Calculated properties

compound; space group; system; theory; remark; result; experimental value
Nb3V3Sn2; R32, no. 155; -; DFT (LDA); without LO-TO splitting; highest-frequency Γ mode without LO–TO splitting 241 cm⁻¹; -
lanthanum silver oxysulfide (LaAgOS); P3m1, no. 156; under uniaxial strain of +2.4% in the [1-100] direction; PET-OMAD-S (machine-learned potential); -; volume 21.4 Å³/atom; unstrained LaAgOS (P4/nmm): volume 18.74 Å³/atom (diffraction)